Simulation summary

formula	symmetry	expt.	functional	result
MgHfF6	R-3	-	r2SCAN	modulus of rigidity 24.8 GPa; tensile modulus 44 GPa
La2Te2S	Ibam	-	PBE	theoretical direct gap E_g^dir 0.68 eV
Bi4SnTe7	P-3m1	-	HSE06	theoretical direct gap E_g^dir 0.68 eV
hexagonal Li2O2	P63/mmc	-	r2SCAN+U	magnetic moment 0.00 μ_B/atom
Tl4GeTe4	P-42_1c	-	r2SCAN+rVV10	atomic volume 36.9 Å3/atom
Sr3Fe2O5Cl2	I4/mmm	-	PBE	magnetic moment 0.00 μ_B/atom
CeMnSbO	P4/nmm	ordered moment 3.92 μB (for Mn, at about 2 K, by neutron diffraction, on a powder)	r2SCAN	max. atomic moment 4.04 μ_B; saturation magnetic polarisation J_s 0.00 T; energy by which FM order is favored over the best competing order -176 meV per magnetic atom
KFeS2	I-42d	KFeS2 (C2/c): density 2.663 g/cm³ (pore-free reference density)	PBE	density 2.57 g/cm^3; crystal binding energy relative to isolated atoms 3.76 eV atom⁻¹